r2SCAN predicts that Sr6CuGa (Amm2) has a V/N of 46.5 Å^3/atom.
r²SCAN+rVV10 predicts that C15H13MnN2O4 (P-1) has a V/N of 9.9 Å^3/atom.
r²SCAN+rVV10 gives C16H14N4O (P2_1) a V/N of 9.5 Å^3/atom.
r2SCAN gives Ti4Mo3Ga (Pmmm) a V/N of 15.7 Å^3/atom.
r2SCAN gives VCr4Al (F-43m) a V/N of 12.4 Å^3/atom.
r²SCAN+rVV10 predicts that KTlGeSe2S (C2/m) has a V/N of 29.0 Å^3/atom.
r2SCAN gives Zr2CrSi2 (P4/mbm) a V/N of 17.1 Å^3/atom.
r²SCAN+U gives thallium copper carbonate (P2_1/c) a V/N of 14.4 Å^3/atom. Experiment gives it a volume of 14.33 Å³/atom (diffraction).